Simulation summary

At the PBEsol+DMFT level, ZrNb2Al4 in I4/mmm shows a computed VBM–CBM gap of 0.00 eV.

At the r²SCAN+SOC level, SnZrS₄ in Cm, #8 shows a computed VBM–CBM gap of 0.58 eV.

At the GGA-PBEsol level, Ag₄Pt₄Sc₃Y in Cm, #8 shows a computed VBM–CBM gap of 0.00 eV.

At the HSE level, Fe₅Sb₂As₂ in Imm2, #44 shows a computed VBM–CBM gap of 0.00 eV.

According to r²SCAN, the (100) surface plane of KAuO₂ (potassium aurate) in Cmcm, #63 (4.3 Å film) has a computed VBM–CBM gap of 2.04 eV.

At the HSE level, the (100) surface plane of In₅As₄Sb in Imm2, #44 (4.4 Å film) shows a computed VBM–CBM gap of 2.06 eV.

According to SOGGA, the (100) surface plane of RuNiLaGe₂ in I4̄m2, #119 (8.1 Å film) has a computed VBM–CBM gap of 0.00 eV.

At the r²SCAN level, the (100) surface plane of ZnMg₂SSe₂ in Cmc2₁, #36 (6.2 Å film) shows a computed VBM–CBM gap of 3.14 eV.

At the LDA level, alpha-titanium in P6₃/mmc, #194 shows a computed VBM–CBM gap of 0.00 eV. When it is measured, the band gap is 0 eV (a metal, no gap).

At the LDA level, the (112̄0) surface plane of Ti₂MgC in R3m, #160 (6.1 Å film) shows a computed VBM–CBM gap of 0.00 eV.

At the BEEF-vdW level, ZrHfB₄ in P6/mmm, #191 shows a computed VBM–CBM gap of 0.00 eV.

At the vdW-DF2 level, Zn₂Hf₃ in P4/mmm, #123 shows a computed VBM–CBM gap of 0.00 eV.

According to r²SCAN, Ni₃Fe₂Mn₅ in P4/mmm, #123 (remark: doubtful: it relaxed to a cell whose proportions differ from the given one's by over 8%) has a computed VBM–CBM gap of 0.00 eV.

At the HSE level, the (010) surface plane of VSc₂C₂ in C2/c, #15 (14.5 Å film) shows a computed VBM–CBM gap of 0.00 eV.

According to HSE, the (112̄0) surface plane of Ti₂CSb in P6₃/mmc, #194 (8.0 Å film) has a computed VBM–CBM gap of 0.00 eV.

According to LDA, Ti₂Hf₂P₅ in C2/m, #12 has a computed VBM–CBM gap of 0.00 eV.

According to optB88-vdW, the (101̄0) surface plane of GaNiHf in P6̄2m, #189 (5.9 Å film) has a computed VBM–CBM gap of 0.00 eV.

At the HSE level, Ag₅Zn₃La₂ in C2, #5 shows a computed VBM–CBM gap of 0.00 eV.

According to SCAN, CdAs₂ (cadmium diarsenide) in Pna2₁, #33 has a computed VBM–CBM gap of 1.11 eV. As measured, CdAs2 (I4122) has a band gap of 0.99 eV (300 K, optical absorption).

At the HSE level, the (101̄0) surface plane of Ti₂NbC₃ in P3̄m1, #164 (10.7 Å film) shows a computed VBM–CBM gap of 0.00 eV.

According to HSE, the (101̄0) surface plane of zeta′-SnAu₅ (8.8 Å film) has a computed VBM–CBM gap of 0.00 eV. In the lab, bulk SnAu5 (R32) shows a band gap of 0 eV (a metal, no gap).

At the HSE level, Zn₃CdSTe₃ in Amm2, #38 shows a computed VBM–CBM gap of 1.64 eV.

At the r²SCAN level, the (010) surface plane of GaIn₂P₂As in Cm, #8 (10.2 Å film) shows a computed VBM–CBM gap of 1.28 eV.

According to r²SCAN+D3(BJ), HgS (mercury sulfide) in C2, #5 has a computed VBM–CBM gap of 1.73 eV. When HgS (P3121) is measured, the band gap is 2.1 eV (red form).

According to PBEsol+DMFT, Cu₂Ti₃O in P4₁32, #213 has a computed VBM–CBM gap of 0.00 eV.

According to HSE06+D3, a two-dimensional (2D) nanosheet of InSiTe₃ in C2/m, #12 (2 layers) has a computed VBM–CBM gap of 1.32 eV.

At the HSE level, Mo₂NbTaC₄ in Cm, #8 shows a computed VBM–CBM gap of 0.00 eV.

According to HSE, the (001) surface plane of Rh₂Mo in Pnma, #62 (8.2 Å film) has a computed VBM–CBM gap of 0.00 eV. In the lab, bulk Rh2Mo (ε, hexagonal, P63/mmc) shows a band gap of 0 eV (a metal, no gap).

At the HSE level, the (110) surface plane of Ni₃PdPtFe₅ in P4mm, #99 (5.5 Å film) shows a computed VBM–CBM gap of 0.00 eV.

According to HISS, the (100) surface plane of GaZrSe in P4/nmm, #129 (3.7 Å film) has a computed VBM–CBM gap of 0.00 eV.

According to HSE, ullmannite-type IrSbSe in P2₁3, #198 has a computed VBM–CBM gap of 1.94 eV.

At the sX-LDA level, CdMgTeS in Cm, #8 shows a computed VBM–CBM gap of 1.61 eV.